* MnFeCo₂Ni₄ [P4̄m2], Mo substitutional on Mn, site fraction 1/4: DFT-PBEsol DOS within ~0.4 eV of E_F 1.001 states/eV per atom, spin polarization near the Fermi level -10.26 %, net spin magnetisation per cell 37.61 μ_B, highest spin moment of any atom 2.999 μ_B
* (101̄0) Sr₂Ni₄GeSi surface [P3̄m1], thickness t = 3.5 Å: WC vacuum work function 3.09 eV
* Mg₂Ir₂Ga [P4/mbm], neutral Ga monovacancy, supercell of 40 atoms: vdW-DF-C09 DOS within ~0.4 eV of E_F 0.391 states/eV per atom
* Co₃Cu₅ [P2/m]: EAM (force field) elastic Debye temperature θ_D 377.6 K
* Mg3Au12In [P4/mmm], neutral Au interstitial, 32-atom cell: DFT-PBEsol DOS within ~0.4 eV of E_F 0.291 states/eV per atom
* Zr4C3O [Cmmm], neutral H interstitial, 32-atom cell, from the pure elements: DFT (LDA) (remark: doubtful: it includes the strain energy of another functional's geometry) formation energy 0.72 eV
* Sr2Zn6Sn3 [P31m], neutral Sr-on-Sn antisite, 33-atom cell: rMS-RPBEl DOS within ~0.4 eV of E_F 0.275 states/eV per atom
* Y₅Pd₄Ga [P4/mmm]: DFT-PBEsol cell volume per atom 21.0 A^3/atom
* HfFeIrGa [F-43m], (110) surface, 8.7 Å film: DFT-PBEsol DOS within ~0.2 eV of E_F 0.746 states/eV per atom, spin polarization near the Fermi level -57.78 %, highest spin moment of any atom 1.829 μ_B
* Ti5AlSn2 [I4/mcm]: DFT-r2SCAN unit-cell edge length a 10.54 Å, c-axis lattice parameter 5.180 Å, crystal density 5.814 g/cm3, average nearest-neighbor distance 2.721 Å, minimum atomic pair distance r_min 2.590 Å; vs measured: a = 10.558, c = 5.262 Å (powder, X-ray Rietveld refinement)
* Mn₂Cr₃FeO₈ [R3̄m]: vdW-DF-cx highest spin moment of any atom 4.213 μ_B
* Mg4Au2Sn [R-3m], neutral Mg-on-Au antisite, 28-atom cell: vdW-DF3-opt1 DOS within ~0.4 eV of E_F 0.329 states/eV per atom
* MgV₂O₆ [C2/m], neutral Mg monovacancy, supercell size: 54 atoms, reference: pure elements: DFT-r2SCAN formation energy 10.24 eV
* Ga₃Al₅P₈ [Amm2], neutral interstitial P, supercell of 32 atoms: DFT-PBEsol computed maximum bandgap in the neighbourhood of the Fermi energy 0.362 eV, computed electronic gap between occupied and empty levels 0.000 eV
* MnMoP2 [P63/mmc], neutral P vacancy, 32-atom cell, from the pure elements: DFT-PBEsol formation energy 3.17 eV
* ScCu₉Al₂ [C2/m], neutral antisite Al on the Cu sublattice (7-fold site), supercell of 36 atoms: mBEEF DOS within ~0.4 eV of E_F 0.428 states/eV per atom